Simulation summary

| Compound | Symmetry | System | Functional | Mean atomic volume [Å³ per atom] | lab value |
|---|---|---|---|---|---|
| Pd3Te8 | R-3 | - | PET-OMAD-S (machine-learned potential) | 24.7 | - |
| TaVP2O10 | P4mm | external pressure of 2 GPa | DFT-PBEsol | 11.4 | - |
| Na2SiMoN4 | I-4 | +4.5% biaxial strain in the (001) plane | r2SCAN+D3(BJ)-ATM | 13.8 | - |
| InGaO3 | Cmc21 | (010) plane strained biaxially by -1% | r2SCAN+D3(BJ) | 12.2 | unstrained InGaO3 (P63/mmc): volume 11.42 Å³/atom (diffraction) |